First-principles data

DFT (LDA) gives C4CaZr (space group P-1, No. 2) a density of states at the Fermi level of 0.246 states/eV per atom.

DFT-PBEsol predicts that B4Co3Fe (space group Pm, No. 6) has a density of states at the Fermi level of 0.392 states/eV per atom, a spin polarization ratio near the Fermi energy of -3.52 % and a highest spin moment of any atom of 0.667 μB.

DFT (LDA) predicts that AlAs2CuMg (space group Pmmm, No. 47) (remark: doubtful) has a density of states at the Fermi level of 0.337 states/eV per atom.

DFT-PBEsol gives Cd3O4Zn (space group Pm-3m, No. 221) a density of states at the Fermi level of 0.068 states/eV per atom.

r2SCAN+D3(BJ) gives Al3GaTiZr3 (space group Pm, No. 6) a density of states at the Fermi level of 0.649 states/eV per atom.

WC predicts that manganese monosulfide (space group P63/mmc, No. 194) has a density of states at the Fermi level of 0.033 states/eV per atom and a highest spin moment of any atom of 3.849 μB. As measured, MnS (α, Fm-3m) has an ordered moment of 5 μB (for Mn, 4.2 K).

DFT-r2SCAN predicts that CoSb6Se2 (space group P-62m, No. 189) has a density of states at the Fermi level of 0.568 states/eV per atom.

DFT-PBEsol gives TiV (space group Cmmm) (on the lattice of TiNb) a density of states at the Fermi level of 2.406 states/eV per atom, an average Fermi velocity of 2.573 10⁵ m/s, a spin polarization ratio near the Fermi energy of -1.90 % and a highest spin moment of any atom of 0.103 μB.

DFT (LDA) predicts that CoCuAl (space group P3m1) has a density of states at the Fermi level of 1.038 states/eV per atom, an average Fermi velocity of 2.282 10⁵ m/s, a spin polarization ratio near the Fermi energy of -45.62 % and a highest spin moment of any atom of 0.746 μB.

r2SCAN+rVV10 gives AuMnSb (space group P4/nmm, No. 129) (at the lattice parameters of LiAuSb) a density of states at the Fermi level of 0.698 states/eV per atom, a spin polarization ratio near the Fermi energy of -50.33 % and a highest spin moment of any atom of 4.111 μB. As measured, unstrained AuMnSb (F-43m) has an ordered moment of 4.2 μB (for Mn).

DFT (LDA) gives BiO6PPb2 (space group P4/mmm, No. 123) (at the lattice parameters of Pb2BiVO6) a density of states at the Fermi level of 0.187 states/eV per atom.

DFT-PBE predicts that SnGe (space group I-4m2) (+2% uniaxial strain along [110]) has a density of states at the Fermi level of 0.475 states/eV per atom, an average Fermi velocity of 12.17 10⁵ m/s, a strain energy of 2.627 meV/atom and a uniaxial normal stress (compression negative) of 1.694 GPa.